Simulation summary

PbAl2HfO6 (I-42m) by BLYP (remark: doubtful: it includes the strain energy of another functional's geometry) => ΔEf -2.6 eV per atom
Cu2SbBr (R-3m) by PET-OMat-S (machine-learned potential) => second-order elastic constant C44 14.28 GPa, Poisson's ratio (Voigt–Reuss–Hill average) 0.357, longitudinal sound velocity vl (polycrystalline) 3.463 km/s, transverse acoustic velocity vT in polycrystalline form 1.633 km/s, θD^el 202.0 K
wurtzite gallium monoarsenide (P63mc) by MACE-MPA-0 (machine-learned potential) => lowest zone-centre optic mode frequency (negative when imaginary) 64.29 cm⁻¹
Ruddlesden-Popper barium orthoplumbate (I4/mmm) by HSE06@PBE => theoretical E_gap 2.4 eV; vs measured: band gap = 1.7 eV (tetragonal, powder)
TaVCo4 (F-43m) by DFT (PBEsol) => DOS within ~0.2 eV of EF 1.722 states/eV per atom, near-EF spin polarization -4.18 %, max. atomic spin moment ms 0.217 Bohr magnetons
Ca2BiTaO6 (P4/mmm) by RPBE => ΔEf -2.0 eV per atom
B3Al3As3Bi2Sb (Cm) by DFT (PBE) => conduction-band effective mass 0.06 m₀
CsLiH2O2 (Pm) by DFT (PBEsol) => V/N 15 Å³ per atom
PbNdZnTaO6 (F-43m) by LAK => max. atomic spin moment ms 2.950 Bohr magnetons
AlSb, sheet, +1.5% uniaxial strain in its plane, at right angles to a shortest lattice vector by DFT (PBE) => vacuum work function 4.3 eV
Pd2CuSn (P-6m2) by DFT (PBEsol) => ΔEf -0.1 eV per atom
NaAlGe (P4/nmm) by SevenNet-l3i5 (machine-learned potential) => V/N 22 Å³ per atom; vs measured: volume = 21.46 Å³/atom (diffraction)
GdLaPd4 (F-43m), +2% biaxial strain in the (001) plane by DFT (PBEsol) => D_calc 10.47 g cm⁻³, average nearest-neighbor distance ⟨dNN⟩ 2.839 angstrom, minimum first-shell coordination distance d_min of La 3.129 angstrom, largest La–ligand distance in the first coordination shell 3.339 angstrom, relative change in the (001) interplanar spacing -2.607 %
BaFe2P2 (I4/mmm) by DFT (PBEsol) => a-axis length 3.774 angstrom, lattice constant c 12.07 angstrom, D_calc 6.006 g cm⁻³, average nearest-neighbor distance ⟨dNN⟩ 2.402 angstrom; vs measured: a = 3.84, c = 12.442 Å
GeSb2S4 (R3m), under uniaxial strain of +1% in the [0001] direction by PBEsol0 => theoretical E_gap 0.9 eV
Ta4Co7Cu (C2/m), under biaxial strain of +0.5% in the (100) plane by DFT (PBEsol) => V/N 12 Å³ per atom
ordered Mg0.75Zn0.25O (P4/mmm), under an applied pressure of 2.5 GPa by HSE06 hybrid DFT => theoretical E_gap 4.6 eV
La2ScAlO6 (R-3), under biaxial strain of +1.6% in the (0001) plane by DFT (PBEsol) => lowest zone-centre optic mode frequency (negative when imaginary) 58.47 cm⁻¹, average high-frequency dielectric constant 4.971, mean long-wavelength refractive index 2.230, optical anisotropy Δn (ne − no) -0.084
Mg6S4SeTe (P3m1) by MACE-MPA-0 (machine-learned potential) => ΔEf -1.3 eV per atom
SnSiO4 (Cmmm), -1.5% biaxial strain in the (001) plane by rev-vdW-DF2 => V/N 10 Å³ per atom
CuCoOSe (R3m), on the lattice of PdCoOSe by vdW-DF-C09 => DOS within ~0.2 eV of EF 0.322 states/eV per atom
SiPb (P63mc), at 2 GPa by r2SCAN meta-GGA => a-axis length 4.316 angstrom, lattice constant c 7.112 angstrom, D_calc 6.811 g cm⁻³, average nearest-neighbor distance ⟨dNN⟩ 2.648 angstrom, Pb-site bond length averaged over the 4 nearest neighbours 2.651 angstrom
Sr2HfTaO6 (P4/mmm) by DFT (PBEsol) => theoretical E_gap 0.0 eV
HgZnSeTe (R3m) by PBE0 => theoretical E_gap 1.1 eV